{"compound": "Mn5Cs9F24", "space_group": "P4/mmm, no. 123", "system": "transition: Curie", "method": "r²SCAN+U fit to orders, Monte Carlo", "Curie temperature from exchange parameters fitted to energies of magnetic configurations [K]": 47}
{"compound": "ReFe2Ba3O9", "space_group": "P6_3/mmc, no. 194", "method": "r2SCAN", "volumetric mass density [g/cm³]": 7.07, "formation energy with respect to competing phases [meV atom⁻¹]": 31, "cohesive energy Ec [eV per atom]": 5.61, "density of states at the Fermi level [per eV per atom]": 0.20}
{"compound": "Zr5Si2O4S4", "space_group": "I4/mmm, no. 139", "method": "PBE", "net magnetization [μB/atom]": 0.0}
{"compound": "K6MnS4", "space_group": "P63mc", "method": "r²SCAN+rVV10", "net magnetization [μB/atom]": 0.0}
{"compound": "AuCaSb", "space_group": "P6_3/mmc, no. 194", "method": "r2SCAN", "net Bader charge of gold [e]": -0.93}
{"compound": "distorted infinite-layer FeCaO2", "method": "r2SCAN", "formation enthalpy [eV per atom]": -2.3}
{"compound": "TiTa2V3", "space_group": "R-3m", "method": "PBE", "volumetric mass density [g/cm³]": 9.97, "cohesive energy Ec [eV per atom]": 6.30, "density of states at the Fermi level [per eV per atom]": 1.64}
{"compound": "ZnHgCa", "space_group": "P6_3/mmc, no. 194", "method": "r2SCAN", "formation enthalpy [eV per atom]": -0.4}
{"compound": "PdMgSc", "space_group": "P-62m, no. 189", "method": "PBE", "net magnetization [μB/atom]": 0.0}
{"compound": "SiBO3Cl", "space_group": "P-3, no. 147", "method": "vdW-DF-cx", "calculated difference between the minimum direct gap and the fundamental band gap of the freestanding monolayer [eV]": 0.00, "monolayer ionization potential [eV]": 8.02, "vacuum-level shift from one side of a freestanding layer to the other [eV]": 0.45, "calculated band gap increase from bulk to freestanding monolayer [eV]": 0.16, "isolated-layer net areal moment density m/A [μB per nm²]": 0}
{"compound": "ReCaO3", "space_group": "Pnma, no. 62", "system": "transition: Néel", "method": "r²SCAN linear response", "Weiss constant θ from linear-response Jij [K]": -861, "width of the magnon spectrum calculated by linear response [meV]": 239, "magnon velocity from linear response [km s⁻¹]": 83.8}
{"compound": "NaAu", "space_group": "Fd-3m", "method": "r2SCAN", "bulk modulus K [GPa]": 50}
{"compound": "AgH2F4", "space_group": "P2_1/c, no. 14", "method": "the learned potential PET-MAD, at its own relaxed structure and not DFT's", "mean atomic volume of the MLFF-optimized structure [Å^3/atom]": 11.13, "E_f (MLIP energies, MLIP-relaxed geometries) [eV per atom]": -1.479, "ML-potential decomposition energy (negative if stable, all structures relaxed with the same potential) [meV atom⁻¹]": 23}
{"compound": "TaRb2OF5", "space_group": "I4, no. 79", "method": "r²SCAN+rVV10", "net magnetization [μB/atom]": 0.0}
{"compound": "ZnLi2GeO4", "space_group": "Pc, no. 7", "method": "DD-r²SCANH with spin-orbit coupling", "calculated band gap [eV]": 6.9}
{"compound": "FeZr6Te2", "space_group": "P-62m, no. 189", "method": "r2SCAN", "cell volume per atom [Å^3/atom]": 21}
{"compound": "CdHgLa", "space_group": "P6_3/mmc, no. 194", "method": "r²SCAN+rVV10", "G-modulus [GPa]": 27, "Young's modulus E [GPa]": 69}
{"compound": "AlIn3As2P2", "space_group": "Pmc2_1, no. 26", "method": "r²SCAN+rVV10", "net magnetization [μB/atom]": 0.0}
{"compound": "Mn2Na7Cl8F3", "space_group": "Cmcm, no. 63", "method": "r²SCAN+U", "volumetric mass density [g/cm³]": 2.40, "formation energy with respect to competing phases [meV atom⁻¹]": 28}
{"compound": "Fe2Ga2S5", "space_group": "P63/mmc", "method": "r²SCAN+rVV10", "formation enthalpy [eV per atom]": -0.7}
{"compound": "Zr2Cs5I2F11", "space_group": "I4/mmm, no. 139", "method": "r2SCAN", "formation enthalpy [eV per atom]": -3.3}
{"compound": "Au3NaRb2As2", "space_group": "P2_1/m, no. 11", "method": "r²SCAN+rVV10", "formation enthalpy [eV per atom]": -0.5}
{"compound": "BaZnBO3F", "space_group": "P-6, no. 174", "method": "r2SCAN", "volumetric mass density [g/cm³]": 4.89, "formation energy with respect to competing phases [meV atom⁻¹]": 8, "cohesive energy Ec [eV per atom]": 5.54}
{"compound": "VNaSiO5", "space_group": "C2/c, no. 15", "method": "r2SCAN", "calculated band gap [eV]": 2.4}
{"compound": "ScKTe2", "space_group": "R-3m, no. 166", "method": "r²SCAN+rVV10", "cell volume per atom [Å^3/atom]": 32}
{"compound": "Cr2P2O7", "space_group": "C2/m, no. 12", "method": "r²SCAN+rVV10", "volumetric mass density [g/cm³]": 3.64, "formation energy with respect to competing phases [meV atom⁻¹]": 107, "cohesive energy Ec [eV per atom]": 5.42}
{"compound": "K2AuOI", "space_group": "Imma", "method": "PBE", "cell volume per atom [Å^3/atom]": 28}
{"compound": "Th3O4NH", "space_group": "P3m1, no. 156", "method": "r2SCAN", "calculated band gap [eV]": 3.3}
{"compound": "Fe2MnCl7", "space_group": "P-1, no. 2", "method": "HSE06", "Heyd–Scuseria–Ernzerhof (HSE06) energy gap Eg [eV]": 1.13}
{"compound": "Bi2IBr", "space_group": "C2/m", "experimental value": "BiBr0.5I0.5 (alloy, C2/m): band gap = 0.1 eV (77 K, laser ARPES on cleaved)", "method": "HSE06", "calculated smallest valence-to-conduction band separation at the same k-point [eV]": 1.07}
{"compound": "Co2Li3Ge2", "space_group": "R-3m, no. 166", "method": "r2SCAN", "maximum local magnetic moment [Bohr magnetons]": 0.96, "spontaneous magnetization [T]": 0.00, "Fermi-level spin polarization magnitude [%]": 0.0, "ferromagnetic stabilization energy relative to the lowest competing magnetic order [meV per magnetic atom]": -20}
{"compound": "Fe4Co5Ge3", "space_group": "P3m1", "method": "r2SCAN", "cell volume per atom [Å^3/atom]": 11}